## Ba₂IrInO₆ (#12)
MACE-MPA-0 (machine-learned potential) results
cell volume per atom: 14 Å³/atom
experiment: Ba2IrInO6 (P-3m1): volume 14.56 Å³/atom (diffraction)

## Ga₄As₃P (#215)
GFN1-xTB (tight binding) results
cell volume per atom: 24 Å³/atom

## Hf2Cu2GeSiSb2 (P-4m2)
r²SCAN results
cell volume per atom: 18 Å³/atom

## Ti₄Mn₃Rh (#123), -3% strain applied along the [110] axis
PBEsol results
cell volume per atom: 13 Å³/atom

## WPt6Sn (P4/mmm)
SCAN+rVV10 results
cell volume per atom: 15 Å³/atom

## Mo₄W₅ (#12), under biaxial strain of -1% in the (001) plane
PBEsol results
cell volume per atom: 15 Å³/atom

## Pb₃CdSe₄ (#38)
GFN1-xTB (tight binding) results
cell volume per atom: 26 Å³/atom

## Zr₃O (#167), under biaxial strain of +1% in the (112̄0) plane
r²SCAN results
cell volume per atom: 18 Å³/atom
experiment: unstrained Zr3O (R-3c): volume 17.83 Å³/atom (diffraction)